Zn4SeS2Te (#8), [100] axis strained by +3.6%, remaining dimensions unchanged; HSE06; calculated smallest valence-to-conduction band gap at the same k-point: 1.479 eV; total energy per atom referenced to zero strain: 9.569 meV per atom; uniaxial tensile stress (negative in compression): 3.624 GPa
BaMg3La2 (#123); r2SCAN+SOC; near-Fermi-level density of states (DOS, window half-width ≈ 0.2 eV): 0.924 states/eV per atom
ordered Si0.4375Ge0.5625 (#156), uniaxial strain ∥ [0001]: +1.6%; GW (G0W0 from r2SCAN); calculated band-gap energy: 0.67 eV
LiYPtSi (F-43m); r2SCAN-L; volume per atom: 16.8 Å³ per atom
Ca2AuN (#166); r2SCAN; volume per atom: 20.3 Å³ per atom [measured: Ca2AuN (Cmcm): volume = 19.89 Å³/atom (diffraction)]
GaBNP (#156), -1.2% equibiaxial strain in (0001); PBE0@PBE; calculated band-gap energy: 2.06 eV
SrVO2 (C2/m); r2SCAN; volume per atom: 12.9 Å³ per atom
Cs2Ca2Br5Cl (#38); HSE06; calculated band-gap energy: 5.81 eV
CdAg2TiS4 (#82); PBEsol+DMFT; largest local d moment surviving at long times in the paramagnet: 0.000 μB; largest unscreened (instantaneous) d-shell local moment: 1.477 μB
Cu2CdSiSTe3 (Cm); r2SCAN (remark: doubtful); conduction-band effective mass: 0.24 m_e
Ca2Rh2Zn (#71); r2SCAN; formation energy: -0.49 eV atom⁻¹
PbMgCd2TeSSe2 (#1); PBEsol+SOC; calculated band-gap energy: 1.20 eV